DFT results

GGA-PBEsol run on In2NP (#115) finished: calculated density = 5.694 g/cm^3, average nearest-neighbor distance = 2.294 Å, average nearest-neighbor distance around P (CN = 4) = 2.487 Å, average nearest-neighbor distance around N (CN = 4) = 2.230 Å
GGA-PBE run on ordered Sn0.5Ge0.5O2 (#65), neutral O self-interstitial (O(i)), 24-site supercell finished: maximum host-atom displacement = 0.709 Å
GGA-PBEsol run on NaBeSb (P63/mmc), under -1.6% of biaxial strain in the (0001) plane finished: calculated width of the largest electronic gap close to E_F = 0.753 eV, calculated highest occupied to lowest unoccupied eigenvalue gap = 0.753 eV
GGA-PBE run on ordered In0.25Ga0.75As0.5Sb0.5 (#156), Al substituting for Ga (Al(Ga)) (site 3 of 3), doped at 1 in 12, biaxially strained by +1.6% in the (0001) plane finished: lattice parameter along the a axis = 4.360 Å, c = 14.14 Å, average distance from the impurity site to the 4 nearest atoms = 2.627 Å, volume change per atom = -0.049 %
PBE+D3(BJ) run on Al2As3Ga (#119), (100) surface, d_slab = 8.0 Å (remark: doubtful: it includes the strain energy of another functional's geometry) finished: surface energy γ = 0.94 J/m2
GGA-PBEsol run on CoNiGe2 (Pmc21) finished: mean density of states in a window of roughly ±0.2 eV centred on E_F = 0.379 states/eV per atom
GGA-PBE run on ordered Hf0.5Ti0.5Si (#11), (010) surface, d_slab = 7.4 Å finished: mean density of states in a window of roughly ±0.2 eV centred on E_F = 0.602 states/eV per atom
HSE06 hybrid DFT run on zinc-blende AlN finished: calculated VBM–CBM gap = 4.57 eV; vs experiment: band gap = 5.34 eV (zincblende)
GGA-PBEsol run on orthorhombic tridymite (O2Si) (#20), (110) surface, d_slab = 13.1 Å finished: E_vac − E_VBM = 6.46 eV; vs experiment: O2Si (amorphous): ionisation energy = 9.4 eV
r2SCAN+D3(BJ) run on SSb2SeTe (#160) finished: directional harmonic mean hole mass ⟨1/m_h*⟩⁻¹ = 0.598 m0
GGA-PBE run on zinc-blende InN finished: mean atomic volume = 16.1 Å³/atom; vs experiment: InN (P63mc): volume = 15.39 Å³/atom (diffraction)
revPBE run on GePdPtSi (#26), (010) surface, d_slab = 12.2 Å finished: mean density of states in a window of roughly ±0.2 eV centred on E_F = 0.383 states/eV per atom
SevenNet-l3i5+D3(BJ) (machine-learned potential) run on K6O7Si2 (#14) finished: enthalpy of formation = -2.29 eV per atom
GGA-PBE run on ordered NiGe0.5Si0.5 (#11), (001) surface, d_slab = 5.8 Å (remark: doubtful) finished: mean density of states in a window of roughly ±0.2 eV centred on E_F = 0.554 states/eV per atom
GGA-PBE run on Bi3SbTe6, neutral Te vacancy (site 4 of 6) in a sheet, 20-atom cell finished: E_vac − E_VBM = 4.53 eV
SevenNet-0+D3(BJ) (machine-learned potential) run on O7Sc2SiTi (#8) finished: polycrystalline shear modulus in the Voigt-Reuss-Hill approximation = 53.54 GPa, E_VRH = 141.4 GPa, ν_VRH = 0.320, polycrystalline P-wave velocity = 7.722 km/s, aggregate shear-wave velocity V_S = 3.970 km/s, Debye temperature from elastic constants = 572.7 K
GGA-PBE run on ordered In0.75Ga0.25N (#8) finished: lattice parameter along the a axis = 12.82 Å, cell length b = 3.485 Å, c = 6.052 Å, calculated density = 6.536 g/cm^3, average nearest-neighbor distance = 2.074 Å, cell angle beta (conventional cell) = 117.9 deg
MACE-MPA-0 (machine-learned potential) run on zinc-blende Si0.5Ge0.5, neutral Ge-site vacancy (V(Ge)), 32-atom supercell, Ge-rich conditions finished: E_form = 2.55 eV
PBE+D3(BJ) run on ordered GaSe0.5S0.5 (#160), atomically thin sheet, 1 ML (remark: doubtful) finished: E_vac − E_VBM = 5.94 eV
DFT-LDA run on ordered Sn0.25Si0.25Ge0.5 (#122), (110) surface, hydrogen-terminated film, 4.2 Å thick finished: surface energy referenced to the bulk and molecular H2 = 0.148 J/m2
LDA (VWN) run on LiZn, (111) film, about 11 Å thick finished: calculated VBM–CBM gap = 0.00 eV
GGA-PBE run on ordered Hf0.5Ti0.5C (#123), (110) surface, d_slab = 11.2 Å finished: vacuum work function = 4.24 eV
HSE06 hybrid DFT run on S4Te4V3W (#156), I substituting for Te (I(Te)) (site 3 of 4), x_I = 25% finished: total spin moment per cell = 2.324 μ_B, maximum local spin moment = 1.442 μ_B
AM05 run on Ba2O6SnTa (#123) finished: mean density of states in a window of roughly ±0.4 eV centred on E_F = 0.089 states/eV per atom